Simulation summary

When CuTiGe in I4/mmm, no. 139 is calculated with r²SCAN, the V/N is 14 Å^3/atom.
When LiAgCu4Ga2S8 in Amm2, no. 38 is calculated with PET-OMat-S (machine-learned potential), the V/N is 19 Å^3/atom.
We ran PBEsol on anatase titanium dioxide in I41/amd, no. 141 and found that its V/N is 11 Å^3/atom. In experiments on TiO2 (I41/amd), the volume is 11.37 Å³/atom (298 K, diffraction).
We ran MACE-MPA-0 (machine-learned potential) on Ba3IrO6 in C2/m, no. 12 and found that its V/N is 18 Å^3/atom.